Rb2MgGeBr6 [P21/c] by r²SCAN+rVV10 → atomic volume 30.2 Å³ per atom
Cs₂MgH₄ [Pnma, No. 62] by r²SCAN+rVV10 → atomic volume 22.5 Å³ per atom [measured: volume 23.59 Å³/atom (diffraction)]
Nb₃Re₃Si₂B [Fmmm, No. 69] by r2SCAN → atomic volume 14.0 Å³ per atom
Mo₄SiP [P4/mcc, No. 124] by r2SCAN → atomic volume 14.2 Å³ per atom